Simulation summary

We ran GW (G0W0 from HSE06) on CuBS2 (I-42d) and found that its computed minimum direct band gap is 2.796 eV. When it is measured, the band gap is 3.61 eV (powder, UV-Vis diffuse reflectance).
When SrC2-II (C2/c) is calculated with DD-RSH-CAM, the computed minimum direct band gap is 5.186 eV.
We ran HSE06 on SrHfO3 (Cmcm) ((010)-plane biaxial strain: -1.5%) and found that its computed minimum direct band gap is 5.751 eV. In the lab, SrHfO3 (Pnma) shows a band gap of 6.1 eV (film, spectroscopic ellipsometry).
When 2H-SiC (under uniaxial strain of -1.6% in the [1-100] direction) is calculated with B1WC, the computed minimum direct band gap is 5.056 eV. Experimentally, unstrained SiC (cubic, F-43m) has a smallest direct gap of 6.0 eV (300 K).
We ran HISS on GeSe2 (P63mc) ((0001)-plane biaxial strain: -3%) (remark: doubtful) and found that its computed minimum direct band gap is 0.878 eV. Experimentally, unstrained GeSe2 (P21/c) has a band gap of 2.5 eV (crystalline).
We ran HSE06 on BaWN3 (C2/m) and found that its computed minimum direct band gap is 2.094 eV.
When PdSe2 (P21/c) ((001)-plane biaxial strain: -2%) is calculated with HSE06, the computed minimum direct band gap is 1.101 eV.
When Fr2KLuI6 (Fm-3m) is calculated with HSE06, the computed minimum direct band gap is 4.506 eV.
We ran GLLB-SC on BeTe (F-43m) (+0.75% shear strain between [110] and [001]) and found that its computed minimum direct band gap is 4.837 eV. In the lab, unstrained BeTe (F-43m) shows a smallest direct gap of 4.1 eV (298 K).
We ran HISS on In4Sb3P (Cm) (under uniaxial strain of +1% in the [001] direction) and found that its computed minimum direct band gap is 0.336 eV, its strain energy per atom is 0.928 meV/atom and its σ (uniaxial, tension positive) is 0.857 GPa.
When Rb2BaPtO4 (I-4m2) is calculated with HSE06 (remark: doubtful), the computed minimum direct band gap is 0.636 eV.
When CsAgCaTe2 (I-4m2) is calculated with HSE06, the computed minimum direct band gap is 2.581 eV.
When Mg4Si3GeN8 (P1) (under uniaxial strain of +2.4% in the [010] direction) is calculated with PBE0, the computed minimum direct band gap is 6.087 eV.
We ran r²SCAN+D3(BJ) on KGaSnS4 (I-4) ((001)-plane biaxial strain: -0.75%) and found that its computed minimum direct band gap is 3.009 eV. As measured, unstrained KGaSnS4 (cubic, Pa-3) has a band gap of 2.1 eV.
When ZnHfO3 (R3c) is calculated with GLLB-SC, the computed minimum direct band gap is 6.108 eV.
When RbTlO2 (R3m) is calculated with DD-RSH-CAM, the computed minimum direct band gap is 2.922 eV.